Simulation summary

Q: What does PET-OMAD-S+D3(BJ) (machine-learned potential) give for Ga2SeS (P-6m2, no. 187)?
A: The atomic volume is 22 Å³ per atom.

Task: estimate the PBEsol result for MgCrO4 (Cmcm, no. 63).
Answer: atomic volume 12 Å³ per atom
In the lab, it shows a volume of 11.78 Å³/atom (diffraction).

Q: What does PBE give for SnC (P6_3mc, no. 186) (P63mc starting geometry)?
A: The atomic volume is 16 Å³ per atom.

Task: estimate the SevenNet-0 (machine-learned potential) result for MnAuCoNi5 (Pmmm, no. 47).
Answer: atomic volume 12 Å³ per atom

Task: estimate the LDA result for Pb3CdTe4 (Imma, no. 74).
Answer: atomic volume 31 Å³ per atom

Task: estimate the PBE result for Fe13Co3 (P4/mmm, no. 123) (ε_biax = +3% in the (001) plane).
Answer: atomic volume 12 Å³ per atom

Q: What does LDA give for In4GaAlAs6 (Cm) (at 1 GPa)?
A: The atomic volume is 25 Å³ per atom.

Q: What does r2SCAN give for Ba2LaCu3O7 (Pmmm) (+2% biaxial strain in the (001) plane)?
A: The atomic volume is 14 Å³ per atom.

Task: estimate the LDA result for Sn2GeSi (R3m, no. 160) (ε_biax = +3.6% in the (0001) plane).
Answer: atomic volume 28 Å³ per atom

Task: estimate the PET-MAD-S 1.6 (machine-learned potential) result for GeSi3O8 (C2/m, no. 12) (pressurized to 2 GPa).
Answer: atomic volume 8 Å³ per atom

Q: What does rev-vdW-DF2 give for SnMoS4 (P3m1, no. 156)?
A: The atomic volume is 20 Å³ per atom.

Q: What does SevenNet-0 (machine-learned potential) give for Li2NbOsO6 (R3, no. 146) (ε_biax = +1.2% in the (0001) plane)?
A: The atomic volume is 11 Å³ per atom.